C$_4$H$_8$Cl$_2$GeO$_2$ (space group C2/c); r²SCAN; r2SCAN gap without the coupling 4.42 eV
niobium oxynitride (NbON) (space group P2$_1$/m); r²SCAN; r2SCAN gap without the coupling 1.73 eV [observed: NbON (P21/c): band gap 2.1 eV (film)]
CaSn(BO3)2 (space group R-3); r²SCAN; r2SCAN gap without the coupling 4.73 eV
C8H14F2O5 (space group P-1); r²SCAN; r2SCAN gap without the coupling 6.40 eV
copper strontium tin selenide (SrCu$_2$SnSe$_4$) (space group I222); r²SCAN; r2SCAN gap without the coupling 0.39 eV
tetraarsenic tetrasulfide (As$_4$S$_4$) (space group C2/c); r²SCAN; r2SCAN gap without the coupling 1.88 eV [observed: As4S4 (realgar, P21/c): band gap 2.5 eV]
C16H21ClNRu (space group P-1); r²SCAN; r2SCAN gap without the coupling 1.12 eV
BaF$_6$HgZn (space group P312); r²SCAN; r2SCAN gap without the coupling 3.49 eV